IrCo₃Si₄ (space group R3, no. 146) / GFN1-xTB (tight binding) / cell volume per atom: 12 A^3/atom
Ge4SiC3 (space group P3m1) / DFT (LDA) / cell volume per atom: 14 A^3/atom
NaAgC₂ (space group P4/mmm, no. 123) / MACE-MPA-0 (machine-learned potential) / cell volume per atom: 20 A^3/atom
LaLuV₂O₈ (space group I4̄m2, no. 119), +0.5% biaxial strain parallel to (001) / PET-MAD-S 1.6 (machine-learned potential) / cell volume per atom: 14 A^3/atom
CaMg₂Ga₂ (space group I4/mmm, no. 139) / DFT-r2SCAN / cell volume per atom: 23 A^3/atom
InAl₂CNO (space group R3̄m, no. 166) / DFT (LDA) / cell volume per atom: 11 A^3/atom
BaMgAu (space group P6̄m2, no. 187) / DFT-HSE06 / cell volume per atom: 32 A^3/atom
beta-Ga2O3 (space group C2/m), +2.4% biaxial strain in the (100) plane / DFT-r2SCAN / cell volume per atom: 11 A^3/atom [experimental value: unstrained Ga2O3 (C2/m): volume = 10.44 Å³/atom (273 K, diffraction)]